Calculated properties

Formula & Symmetry & System & Method & Computed E$_g$^dir [eV] & measured \\
\hline
PbSnSeTe & R3m & -2.4% biaxial strain in the (0001) plane & GGA-PBE & 0.269 & - \\
Nb$_2$O$_5$ & #65 & - & PBE0+D3(BJ) & 4.272 & Nb2O5 (orthorhombic, Pbam): band gap 3.5 eV \\
ZrPbGeSiO$_8$ & #3 & - & HSEsol & 3.182 & - \\
HfZrGe$_2$O$_8$ & #82 & - & GGA-PBEsol & 4.041 & - \\
InGa$_2$P$_3$ & #44 & at 8 GPa & HSE06@PBE & 2.351 & - \\
TlAlZr$_2$O$_6$ & #38 & cell parameters taken from TlGaZr$_2$O$_6$ & GGA-PBE & 2.954 & - \\
tetragonal BaTiO$_3$ & - & (100) in-plane biaxial strain of +2.4% & r2SCAN+D3(BJ) & 2.734 & unstrained BaTiO3 (tetragonal, P4mm): smallest direct gap 3.13 eV (single crystal, 298 K, from k^2 extrapolation, optical absorption edge) \\
GeS & - & free-standing 2D crystal, ε$_{biax}$ = +2.4% in plane & GGA-PBEsol & 1.536 & - \\
CdCaF$_4$ & #65 & - & PBE+U & 4.487 & - \\
orthorhombic KNbO$_3$ & - & strained +4.5% in shear between [001] and [010] & GW (G₀W₀@PBE) & 4.109 & - \\
In$_5$AlN$_6$ & #157 & - & HSE03 & 0.966 & - \\
Cs2Au2Br5Cl & Fmm2 & +3% biaxial strain in the (001) plane & PBE+D3(BJ) & 0.912 & - \\
wurtzite Si$_{0.5}$Ge$_{0.5}$ & #186 & - & HSE & 1.110 & - \\
SrI$_2$ & #225 & ε$_{biax}$ = +3% in the (001) plane, all other strains zero & GGA-PBEsol & 3.025 & - \\
HfSi$_2$N$_4$ & #6 & cell parameters taken from GeSi$_2$N$_4$ & GGA-PBEsol & 2.245 & - \\
ordered SnS$_{1.25}$Se$_{0.75}$ & #8 & - & WC & 0.551 & SnS1.25Se0.75 (alloy, P-3m1): optical gap 1.71 eV (300 K, piezoreflectance) \\
ordered Hf$_{0.25}$Zr$_{0.75}$O$_2$ & #115 & - & GW (G₀W₀@PBEsol) & 5.819 & - \\
GaAlN2 & P3m1 & +3% biaxial strain in the (0001) plane & HSE06@PBE & 3.407 & - \\
InAlPAs & #160 & ε$_{biax}$ = +2% in the (10$\bar{1}$0) plane, all other strains zero & HSE06@PBE & 1.147 & - \\
CuGaSi2O6 & C2/c & on the lattice of CuAlSi2O6 & HSE & 3.935 & - \\
Mg$_2$AsCl & #160 & (0001) in-plane biaxial strain of +3% & HSE & 0.684 & - \\
SrPbTi$_2$O$_6$ & #107 & uniaxial strain ε = +1.5% along [100] & HSE & 3.544 & - \\
LaLuIn$_2$O$_6$ & #155 & - & HSE03 & 4.030 & - \\
Ta$_3$O$_7$F & #65 & - & HSE06@PBE & 4.672 & - \\